orthorhombic CaPb2Hf3O9 (Cmmm), under an applied pressure of 1.5 GPa
functional: r²SCAN
volume: 13.7 Å³ per atom

Sr2LiAl7 (P-4m2)
functional: GGA-PBEsol
formation energy: -0.21 eV per atom

NiSbO4 (I41md)
functional: PBEsol+DMFT
calculated band gap: 0.00 eV

Be2Ag4SiGeSe8 (Amm2)
functional: GGA-PBEsol
formation energy: -0.29 eV per atom

tetragonal Ba2Al2O5 (P4/mmm), under an applied pressure of 10 GPa
functional: SCAN
calculated band gap: 1.43 eV

ScPb2TaO6 (P4/mbm), -1% uniaxial strain along [100]
functional: HSE
lattice constant c: 8.254 Å
density: 9.188 g/cm³
mean distance to the nearest neighbour: 2.096 Å
shortest distance from O to its first shell of neighbours: 1.977 Å
longest distance from O to its first shell of neighbours: 2.150 Å
mean transverse strain: 0.288 %

monoclinic Ti2Ta2Nb2C3 (C2/m)
functional: r²SCAN
volume: 13.7 Å³ per atom

GeO (Pnma)
functional: HSE
calculated band gap: 1.81 eV

monoclinic ScSb3Se4Te2 (Cm)
functional: rev-vdW-DF2
volume: 28.6 Å³ per atom

Co5In2Ni (R3m), +1% biaxial strain in the (10-10) plane
functional: GGA-PBEsol
volume: 13.2 Å³ per atom

tetragonal TaNbPt (P4/nmm)
functional: SevenNet-l3i5 (machine-learned potential)
bulk modulus: 190 GPa

orthorhombic Sr4AuIn3 (Pmm2)
functional: SevenNet-0 (machine-learned potential)
bulk modulus: 30 GPa

La2VNiO6 (R-3)
functional: GGA-PBEsol
remark: not the ground state
density of states within about 0.2 eV of the Fermi level: 0.569 states/eV per atom
spin polarisation near the Fermi level: 41.10 %
largest spin moment on one atom: 1.354 μB

orthorhombic Ge3SeTe2 (Pmmn)
functional: r²SCAN
remark: doubtful
electron effective mass: 0.12 electron masses

hexagonal titanium diboride, under uniaxial strain of +3.6% in the [11-20] direction
functional: GGA-PBEsol
volume: 8.6 Å³ per atom
measured: unstrained TiB2 (P6/mmm): volume = 8.59 Å³/atom (diffraction)

Mn5Pt4Au (P4/mmm)
functional: HLE17
remark: not the ground state
magnetic moment: 2.32 μB per atom